Q: What does LDA give for CsTiO6Cl (P312) (-2.4% biaxial strain in the (0001) plane)?
A: The V/N is 14.2 Å³ per atom.

Q: What does HSE06 give for Hf2TaNbGe2 (P-4m2)?
A: The V/N is 18.2 Å³ per atom.

Task: estimate the HISS result for Mo2GeSn (R-3m).
Answer: V/N 21.6 Å³ per atom

Task: estimate the GGA-PBEsol result for ScAgTe2 (R3m).
Answer: V/N 28.1 Å³ per atom

Q: What does LDA give for Sc2Si (P6_3/mmc)?
A: The V/N is 17.9 Å³ per atom.

Q: What does HSE06 give for BaAg2Ge3 (P6/mmm)?
A: The V/N is 22.3 Å³ per atom.

Q: What does GGA-PBEsol give for Sn2In2Te5 (Cm)?
A: The V/N is 30.9 Å³ per atom.

Task: estimate the GGA-PBEsol result for Mg2Hf5Zr3Zn2 (Imm2).
Answer: V/N 20.7 Å³ per atom

Task: estimate the rev-vdW-DF2 result for Y4AsP2Se (P2/m).
Answer: V/N 23.3 Å³ per atom

Task: estimate the MACE-MPA-0 (machine-learned potential) result for Ca4La2AlInO2 (I4/mmm).
Answer: V/N 24.2 Å³ per atom

Q: What does MACE-MPA-0 (machine-learned potential) give for In2PBi (I-42d)?
A: The V/N is 32.4 Å³ per atom.

Task: estimate the GGA-PBEsol result for In3Ga3Sb2AsP3 (Cm).
Answer: V/N 25.7 Å³ per atom

Q: What does SCAN give for Li2BaP2 (I4/mmm)?
A: The V/N is 19.9 Å³ per atom.

Q: What does HSE06 give for NaAlSiSe4 (I-4)?
A: The V/N is 26.5 Å³ per atom.

Q: What does optB88-vdW give for Mg3Sc3Pt2 (P-62m)?
A: The V/N is 20.4 Å³ per atom.

Q: What does r²SCAN give for CaNi4O8 (R-3m)?
A: The V/N is 11.9 Å³ per atom.

Q: What does Tersoff (force field) give for Si3C (C2/m) (-1.5% biaxial strain in the (001) plane)?
A: The V/N is 14.2 Å³ per atom.

Q: What does GGA-PBEsol give for PdB (P-3m1)?
A: The V/N is 10.8 Å³ per atom.

Q: What does r²SCAN give for Ca3SnF2 (Cmcm) (+0.8% biaxial strain in the (001) plane)?
A: The V/N is 23.1 Å³ per atom.

Experiment gives ZnO (P63mc) a volume of 11.80 Å³/atom (diffraction).
Q: What does PET-OMat-S (machine-learned potential) give for rock-salt ZnO?
A: The V/N is 10.2 Å³ per atom.

Measurements on unstrained PtAl2 (Fm-3m) find a volume of 17.20 Å³/atom (diffraction).
Q: What does MEAM (force field) give for fluorite-type PtAl2 (Fm-3m) (-1.2% uniaxial strain along [111])?
A: The V/N is 17.5 Å³ per atom.

Q: What does HSE06 give for Ta7NbPt2 (Amm2)?
A: The V/N is 17.4 Å³ per atom.

Experiment gives ZnAl2Se4 (I-4) a volume of 23.58 Å³/atom (diffraction).
Task: estimate the r²SCAN result for ZnAl2Se4 (I-42m).
Answer: V/N 24.0 Å³ per atom

Q: What does PET-OMat-S (machine-learned potential) give for Sc4Al3N7 (R3m)?
A: The V/N is 10.2 Å³ per atom.